DFT results

Crystal  Space group  System  Functional  Remark  E_form [eV atom⁻¹]  observed
rutile GeO₂  #136  -  r2SCAN meta-GGA  -  -1.86  formation enthalpy -580.1 kJ/mol (298.15 K)
CsCl-type ScRu  -  -  r2SCAN meta-GGA  doubtful: it includes the strain energy of another functional's geometry  -0.55  formation enthalpy -89 kJ/mol (powder, direct synthesis calorimetry)
Hf2ZrTiO8  I-4  -  PW91  doubtful: it includes the strain energy of another functional's geometry  -3.38  -
B20 RhSn  -  -  PET-OMat-S (machine-learned potential)  -  -0.45  -
t-BaSnF₄  -  -  SevenNet-0 (machine-learned potential)  doubtful: it includes the strain energy of another functional's geometry  -3.07  -
BaSrTi2O6  P4mm  -  DFT (PBE)  -  -3.12  -
HfCoNiSi₂  #12  -  r2SCAN meta-GGA  -  -0.72  -
In₄GaAlAs₅P  #8  -  DFT (PBE)  -  -0.28  -
ScNbN₂O  #65  -  revPBE  doubtful: it includes the strain energy of another functional's geometry  -1.70  -
Na₃HF₂  #12  -  DFT (PBEsol)  doubtful: it includes the strain energy of another functional's geometry  -1.86  -
Hf₆ZrMoN₄  #44  -  WC  doubtful: it includes the strain energy of another functional's geometry  -1.25  -
TaSe₂  #194  2D slab, 1L  PET-MAD-S 1.6 (machine-learned potential)  doubtful: it includes the strain energy of another functional's geometry  -0.90  -